With r²SCAN+D3(BJ), we obtain for the (11-20) V2AlN surface [P6_3/mmc, hexagonal] (5.7 Å film) a calculated energy band gap of 0.00 eV.

With HSE03, we obtain for Mg2Pt5P2 [P4/mmm, tetragonal] a calculated energy band gap of 0.00 eV.

Calculations on BaAs2F8 [C2/m, monoclinic] with r²SCAN0 yield a calculated energy band gap of 7.11 eV.

With DFT (PBEsol), we obtain for the (001) surface of V2Ni3 [Cmcm] (4.1 Å film) a calculated energy band gap of 0.00 eV.

With HSE06 hybrid DFT, we obtain for the (100) alpha-Sr2VO4 surface [I4/mmm, tetragonal] (3.8 Å film) (remark: doubtful) a calculated energy band gap of 1.59 eV. Measurements on Sr2VO4 (I4/mmm) find a band gap of 0.2 eV (film, optical conductivity).

Calculations on a (100)-oriented slab of BaAg2GaGe (about 9 Å thick (on the ordered crystal's own axes)) with HSE06 hybrid DFT yield a calculated energy band gap of 0.00 eV.

With HLE16, we obtain for Zr4Pd3PtSnGeSi2 [Cm, monoclinic] a calculated energy band gap of 0.44 eV.

Calculations on the (11-20) BaCu2In surface [R-3m, rhombohedral] (9.0 Å film) with r²SCAN+SOC yield a calculated energy band gap of 0.00 eV.

Calculations on a (0001)-oriented slab of Ti2W3 (about 9 Å thick ({111} on the underlying cubic axes), with Ta for the outermost Ti) with HSE06 hybrid DFT yield a calculated energy band gap of 0.00 eV.

Calculations on Ce4N2Se3 [C2/c, monoclinic] with HSE06 hybrid DFT (remark: doubtful) yield a calculated energy band gap of 1.07 eV.

With rev-vdW-DF2, we obtain for Sb6SeS5 [P1] a calculated energy band gap of 0.00 eV.

With HSE06 hybrid DFT, we obtain for the (11-20) V4AuAsN2 surface [P-6m2, hexagonal] (4.5 Å film) a calculated energy band gap of 0.00 eV.